* As2GaIn2P (P3m1, #156): PBE+D3(BJ) (remark: doubtful: the gap is so narrow that the bands may be crossed or inverted) calculated minimum direct band gap 0.037 eV
* Al3La2O9Y (Cmmm, #65): revPBE calculated minimum direct band gap 3.569 eV
* C2N2S2Sr (C2/c, #15), -3% isotropic strain within the (001) plane: HSE06@PBE calculated minimum direct band gap 5.027 eV
* rutile tin dioxide, +1.6% isotropic strain within the (001) plane: HSE06@PBE calculated minimum direct band gap 2.559 eV; vs expt.: unstrained SnO2 (rutile, P42/mnm): band gap 3.5 eV
* Al4P3As (Amm2), +1.2% uniaxial strain along [010]: GW (G₀W₀@PBE) calculated minimum direct band gap 2.099 eV
* AsBInP (Pmn2_1, #31), -2.4% isotropic strain within the (001) plane: HSE06@PBE calculated minimum direct band gap 0.931 eV
* tetragonal tungsten trioxide (P4/nmm, #129), -3% biaxial (001) strain at constant perpendicular cell length: GW (G₀W₀@PBE) calculated minimum direct band gap 1.250 eV; vs expt.: unstrained WO3 (P21/c): smallest direct gap 3.5 eV (direct optical gap, photoelectrochemical)
* Cu2WS2Se2 (P2), +1.5% uniaxial strain along [010]: LDA calculated minimum direct band gap 1.384 eV
* ordered In0.75Al0.25N (P3m1, #156): HSEsol calculated minimum direct band gap 1.213 eV
* GaY5N6 (Cm): PBE0@PBE calculated minimum direct band gap 2.621 eV
* Cd2Se3Zn (I-4m2, #119): HSE06@PBE calculated minimum direct band gap 1.528 eV; vs expt.: Cd2Se3Zn (alloy, P63mc): band gap 1.99 eV (295 K, photoluminescence)
* ordered Sn0.25Ge0.5Si0.25O2 (C2/m, #12), +0.5% isotropic strain within the (001) plane: HSE06@PBE calculated minimum direct band gap 3.734 eV
* Sn2GeSiO8 (Cmm2): r²SCAN calculated minimum direct band gap 2.146 eV
* BiKO6Sn2 (Amm2, #38): HSE06@PBE calculated minimum direct band gap 3.918 eV
* ordered CuIn0.5Ga0.5O2 (P-3m1, #164), +2.4% isotropic strain within the (0001) plane: PBE0 calculated minimum direct band gap 3.413 eV
* Al3In3N5P (P3m1, #156): r2SCAN0 calculated minimum direct band gap 0.586 eV